Task: estimate the r2SCAN result for As2BFe2Mn2 in I4/m, tetragonal.
Answer: crystallographic density D_x 7.20 g/cm3, cohesive energy 4.18 eV/atom and DOS at the Fermi level 0.345 per eV per atom

Q: What does r2SCAN give for Ca2O7Re2(010) in Cmc21, orthorhombic (remark: may be polar)?
A: The specific surface energy is 0.84 J/m^2.

Task: estimate the r²SCAN+rVV10 result for HgZn2BeTe4 in P-4m2.
Answer: total magnetic moment per atom 0.00 Bohr magnetons per atom

Q: What does r²SCAN+D4 give for Nd(NH2SO3)3·2H2O in P-1, triclinic?
A: The crystallographic density D_x is 2.74 g/cm3 and the energy relative to competing phases is 86 meV per atom.

Task: estimate the r2SCAN result for the (10-11) surface of Hf5Sn4 in P63/mcm.
Answer: work function 4.05 eV

Task: estimate the r2SCAN result for BFe4(210) in P-421c, tetragonal.
Answer: specific surface energy 2.35 J/m^2

Task: estimate the r2SCAN result for HZO in I-4m2, tetragonal.
Answer: bulk modulus B_0 190 GPa

Q: What does r2SCAN give for AsHf4N4Te(0001) in P-6m2, hexagonal?
A: The specific surface energy is 0.43 J/m^2.

Task: estimate the an estimate of Ce³⁺'s light (r²SCAN+U ΔSCF and a learned potential's force constants) result for AlBa2LaO5 in Pbcm, orthorhombic.
Answer: estimated Stokes shift for trivalent cerium 0.31 eV and estimated spectral width of each of the two luminescence bands of trivalent cerium at 300 K 227 meV

In experiments on CO2 (Pa-3), the bulk modulus is 8 GPa (from measured speeds of sound).
Q: What does r²SCAN+rVV10 give for carbon dioxide in Cmce, orthorhombic?
A: The bulk modulus B_0 is 11 GPa.

Q: What does r2SCAN give for Fe3Ni in P4/nmm, tetragonal?
A: The crystallographic density D_x is 8.16 g/cm3, the energy relative to competing phases is 44 meV per atom, the cohesive energy is 4.68 eV/atom and the DOS at the Fermi level is 0.84 per eV per atom.

Task: estimate the r2SCAN result for BiRuS(100) in Pc, monoclinic (remark: may be polar).
Answer: specific surface energy 0.80 J/m^2